DFT results

With rev-vdW-DF2, we obtain for ordered ScRhTe₀.₇₅S₀.₂₅ in P4̄3m (remark: doubtful: it includes the strain energy of another functional's geometry) an energy of formation of -0.97 eV per atom. Calculations on Hf2MoSiC4 in P3m1 (+1.5% uniaxial strain along [1-100]) with DFT (PBEsol) (remark: doubtful: the cells may differ in a second way, such as a distortion that only some of them made, so their differences needn't come from the stated change) yield a lowest optical phonon at the zone centre (negative if imaginary) of 29.41 cm⁻¹. Calculations on La1 Mg1 Y1 in I4mm (under +1.12% shear between [110] and [001]) with HSE12 yield a density of states within about 0.4 eV of the Fermi level of 0.911 states/eV per atom, an energy relative to the unstrained cell of 0.406 meV/atom and a shear stress of 0.373 GPa. Calculations on NiB in Cmcm with MS2 yield a density of states within about 0.2 eV of the Fermi level of 0.269 states/eV per atom and a mean Fermi velocity of 4.847 10⁵ m/s. With HSE06+BSE, we obtain for KHBr2 in C2/c a binding energy of the lowest direct exciton of 1.211 eV, an energy of the lowest bright exciton of 4.764 eV and a refractive index at 589 nm with excitons of 1.856. With DFT (PBEsol), we obtain for Ag2ZnSiS4 in Pc (-3% uniaxial strain along [001], other dimensions held) an energy relative to the unstrained cell of 5.802 meV/atom and a uniaxial stress, positive in tension of -3.077 GPa. Calculations on C6 Si2 V1 W3 in P3m1 (at a pressure of 5 GPa) with PET-MAD-S 1.6 (machine-learned potential) yield a lowest optical phonon at the zone centre (negative if imaginary) of 35.32 cm⁻¹. With PET-MAD-S 1.6 (machine-learned potential), we obtain for Ir5Pt3 in P4/mmm (at 7.5 GPa) a volume of 14.2 Å³ per atom. With DFT-LDA, we obtain for CaYPd4Mg2 in P-6m2 (remark: doubtful: it includes the strain energy of another functional's geometry) an energy of formation of -0.72 eV per atom. With HSE06 hybrid DFT, we obtain for Al1 Ga2 In1 N6 Sc2 in Pm a highest zone-centre vibration of the computed cell of 702.4 cm⁻¹ and an energy of mixing from Sc2InGa3N6 and Sc2InAl3N6 in the Pm structure of 7.84 meV/atom. Calculations on F2 Mn1 O2 Sr2 in I4/mmm with MACE-MPA-0 (machine-learned potential) (remark: not the ground state; doubtful: it relaxed to a cell whose proportions differ from the given one's by over 8%) yield an elastic constant C44 of 28.84 GPa, a Poisson's ratio (Hill average) of 0.270, a longitudinal speed of sound in a polycrystal of 5.156 km/s, a transverse speed of sound in a polycrystal of 2.893 km/s and an elastic Debye temperature of 383.4 K. With r2SCAN0, we obtain for Al2 Ga1 N3 in P3m1 a calculated band gap of 5.37 eV. When Al2 Ga1 N3 (alloy, P63mc) is measured, the band gap is 4.87 eV (film, optical transmittance and reflectance).